First-principles data

Formula, Symmetry, Case, Functional, Calculated lowest direct bandgap [eV], expt.
GaAlO3, Cm, -, vdW-DF-C09, 2.967, "GaAlO3 (alloy, R-3c): band gap 6.45 eV (film, XPS energy-loss onset)"
InGaP2, Pmn2_1, -, GW (G0W0 from PBE), 1.426, "InGaP2 (alloy, F-43m): band gap 1.9 eV (295 K)"
CaSnTi2O6, P4/mmm, -, HSE06, 2.790, -
Cu8O2SeS, F-43m, -1% biaxial strain in the (001) plane, rev-vdW-DF2, 1.101, -